{"formula": "trigonal InGaAlAs3", "sg": "No. 156", "xc": "GGA-PBEsol", "elastic constant C33 [GPa]": 130.4, "elastic constant C44 [GPa]": 30.83, "Poisson's ratio (Hill average)": 0.270, "Vickers hardness (empirical estimate) [GPa]": 5.297, "longitudinal speed of sound in a polycrystal [km/s]": 4.760, "transverse speed of sound in a polycrystal [km/s]": 2.671}
{"formula": "trigonal ScCu2InO4", "sg": "No. 164", "xc": "GGA-PBE", "elastic constant C33 [GPa]": 332.7, "elastic constant C44 [GPa]": 19.94, "Poisson's ratio (Hill average)": 0.354, "longitudinal speed of sound in a polycrystal [km/s]": 5.852, "transverse speed of sound in a polycrystal [km/s]": 2.781, "elastic Debye temperature [K]": 390.1}
{"formula": "WZ indium(III) phosphide", "expt.": "InP (F-43m): Poisson's ratio = 0.36, Knoop hardness = 4.51 GPa, longitudinal speed of sound = 4.99 km/s; InP (zincblende, F-43m): transverse speed of sound = 3.103 km/s (300 K, one of two shear modes)", "xc": "GGA-PBE", "elastic constant C33 [GPa]": 121.0, "elastic constant C44 [GPa]": 26.20, "Poisson's ratio (Hill average)": 0.278, "Vickers hardness (empirical estimate) [GPa]": 4.731, "longitudinal speed of sound in a polycrystal [km/s]": 4.709, "transverse speed of sound in a polycrystal [km/s]": 2.611}
{"formula": "CoPt2Ni3Si6", "sg": "P4mm", "xc": "GGA-PBEsol", "elastic constant C33 [GPa]": 419.6, "elastic constant C44 [GPa]": 119.0, "Poisson's ratio (Hill average)": 0.338}
{"formula": "trigonal ordered Ga0.5Al0.5As", "sg": "No. 156", "xc": "revPBE", "elastic constant C33 [GPa]": 134.3, "elastic constant C44 [GPa]": 31.51, "Poisson's ratio (Hill average)": 0.243, "Vickers hardness (empirical estimate) [GPa]": 5.771, "longitudinal speed of sound in a polycrystal [km/s]": 5.161, "transverse speed of sound in a polycrystal [km/s]": 3.007}
{"formula": "tetragonal Ba2GaSbO6", "sg": "No. 123", "xc": "r2SCAN meta-GGA", "elastic constant C33 [GPa]": 195.3, "elastic constant C44 [GPa]": 112.0, "Poisson's ratio (Hill average)": 0.224, "longitudinal speed of sound in a polycrystal [km/s]": 6.306, "transverse speed of sound in a polycrystal [km/s]": 3.762, "elastic Debye temperature [K]": 523.5}
{"formula": "tetragonal MgCoNi2C", "sg": "No. 123", "xc": "GGA-PBEsol", "elastic constant C33 [GPa]": 435.0, "elastic constant C44 [GPa]": 82.33}
{"formula": "tetragonal YOCl", "sg": "P4/nmm", "xc": "GGA-PBEsol", "elastic constant C33 [GPa]": 94.87, "elastic constant C44 [GPa]": 30.10, "Poisson's ratio (Hill average)": 0.304, "longitudinal speed of sound in a polycrystal [km/s]": 5.409, "transverse speed of sound in a polycrystal [km/s]": 2.869, "elastic Debye temperature [K]": 376.1}
{"formula": "tetragonal NaLaHf2O6", "sg": "No. 123", "xc": "GGA-PBEsol", "elastic constant C33 [GPa]": 374.2, "elastic constant C44 [GPa]": 63.17, "Poisson's ratio (Hill average)": 0.290, "longitudinal speed of sound in a polycrystal [km/s]": 6.257, "transverse speed of sound in a polycrystal [km/s]": 3.403, "elastic Debye temperature [K]": 475.7}
{"formula": "tetragonal Al5N4As", "sg": "No. 82", "xc": "GGA-PBEsol", "elastic constant C33 [GPa]": 244.2, "elastic constant C44 [GPa]": 130.2, "Poisson's ratio (Hill average)": 0.271, "Vickers hardness (empirical estimate) [GPa]": 13.03, "longitudinal speed of sound in a polycrystal [km/s]": 8.734, "transverse speed of sound in a polycrystal [km/s]": 4.895}
{"formula": "trigonal TiSiC2", "sg": "No. 156", "xc": "r2SCAN meta-GGA", "elastic constant C33 [GPa]": 352.6, "elastic constant C44 [GPa]": 51.79, "Poisson's ratio (Hill average)": 0.306, "longitudinal speed of sound in a polycrystal [km/s]": 9.292, "transverse speed of sound in a polycrystal [km/s]": 4.914, "elastic Debye temperature [K]": 720.5}
{"formula": "HgZn5STe5", "sg": "P3m1", "xc": "r2SCAN meta-GGA", "elastic constant C33 [GPa]": 102.8, "elastic constant C44 [GPa]": 18.61, "Poisson's ratio (Hill average)": 0.309, "longitudinal speed of sound in a polycrystal [km/s]": 3.658, "transverse speed of sound in a polycrystal [km/s]": 1.921, "elastic Debye temperature [K]": 210.4}